Q: What does DFT-r2SCAN give for rhombohedral Y2Rh5Zn2 in R-3m?
A: The formation enthalpy is -0.6 eV per atom.

Task: estimate the r²SCAN+rVV10 result for monoclinic HgPdS2 in P21/c (remark: without LO-TO splitting).
Answer: top zone-centre optical mode 363 cm⁻¹

Q: What does DFT-r2SCAN give for rhombohedral Li2LuCu2Si2 in R-3m?
A: The average volume per atom is 16 Å3/atom.

Q: What does r²SCAN+rVV10 give for monoclinic Cd2Cl5(CN) in Cm?
A: The formation enthalpy is -0.6 eV per atom.

Task: estimate the r²SCAN+rVV10 result for Bi2ThB2O8 in R-3m (remark: without LO-TO splitting).
Answer: top zone-centre optical mode 1018 cm⁻¹

Task: estimate the DFT-r2SCAN result for orthorhombic La2Ge2NH in Amm2.
Answer: crystal density 5.91 g/cm3, energy relative to competing phases 73 meV atom⁻¹, cohesive energy 4.70 eV per atom and Fermi-level density of states 0.29 per eV per atom

Task: estimate the DFT-PBEsol result for tetragonal LiCoGe in P4/nmm.
Answer: resistivity of a square wire of width 8 nm at 300 K 32.5 μΩ cm

Task: estimate the r²SCAN+D4 result for monoclinic MoO3 in Cm (remark: or more).
Answer: m*_e along the heaviest axis 50 mₑ and maximum eigenvalue of the hole effective-mass tensor 50 mₑ

Task: estimate the DFT-r2SCAN result for tetragonal CaAg2Ge2 in I4/mmm.
Answer: electron-phonon resistivity at 300 K along the direction of highest conductivity 8.43 μΩ cm, resistivity anisotropy ρ_max/ρ_min 1.70, ρ_ph(77 K) from Ziman's formula with r2SCAN 2.07 μΩ cm, temperature coefficient of resistivity (TCR) due to electron-phonon scattering at 300 K, calculated with r2SCAN 0.35 % per K, r2SCAN Drude scattering time τ at 300 K 14.4 fs and r2SCAN plasma frequency 5.40 eV

When CaY2Se4 (Yb3Se4 type) is measured, the density is 4.47 g/cm³ (X-ray).
Task: estimate the r²SCAN+rVV10 result for CaY2Se4 in I-42d.
Answer: crystal density 5.34 g/cm3, energy relative to competing phases 34 meV atom⁻¹ and cohesive energy 5.30 eV per atom

Task: estimate the DFT-r2SCAN result for trigonal AgAlSeS in P3m1.
Answer: average volume per atom 20 Å3/atom

Task: estimate the DFT-PBEsol result for ZrW2B4 in Immm.
Answer: formation enthalpy -0.7 eV per atom

Task: estimate the r²SCAN+rVV10 result for rhombohedral Bi2SnS4 in R-3m.
Answer: average volume per atom 26 Å3/atom

Task: estimate the DFT-r2SCAN result for rhombohedral SrBi2S4 in R-3m.
Answer: total (electronic + ionic) dielectric constant 36

Task: estimate the DFT-r2SCAN result for tetragonal Na2TlAgBr4 in P4/mmm.
Answer: formation enthalpy -1.2 eV per atom

Task: estimate the DFT-PBE result for trigonal TiTa2 in P-3m1.
Answer: formation enthalpy 0.0 eV per atom

Task: estimate the r²SCAN+rVV10 result for orthorhombic NbOCl2 in Pmn21.
Answer: magnetic moment 0.0 μ_B/atom

Q: What does DFT-r2SCAN give for cubic Na2PdCuH6 in Fm-3m?
A: The magnetic moment is 0.0 μ_B/atom.

Measurements on GeTe (Fm-3m) find a volume of 27.27 Å³/atom (diffraction).
Q: What does DFT-r2SCAN give for cubic GeTe in Fm-3m?
A: The average volume per atom is 27 Å3/atom.

Q: What does DFT-r2SCAN give for tetragonal Pa3Ir in I-42m?
A: The intraband plasma frequency maximised over crystal directions is 2.63 eV, the resistivity–mean free path product along the most favorable axis is 13.0 10⁻¹⁶ Ω m², the ρλ figure of merit along the least favorable axis is 28.0 10⁻¹⁶ Ω m² and the electron group velocity at the Fermi surface is 1.56 10⁵ m/s.

Task: estimate the DFT-HSE06 result for cubic double perovskite Cs2NaBiF6.
Answer: total (electronic + ionic) dielectric constant 10

Task: estimate the r²SCAN+rVV10 result for Tl6TeS2 in P31m (remark: without LO-TO splitting).
Answer: top zone-centre optical mode 182 cm⁻¹

Q: What does DFT-HSE06 give for CaMg2Br6 in P-31m?
A: The calculated minimum direct energy gap is 5.50 eV.

When CuBr (F-43m) is measured, the volume is 23.09 Å³/atom (diffraction).
Task: estimate the r²SCAN+rVV10 result for zinc-blende CuBr.
Answer: average volume per atom 22 Å3/atom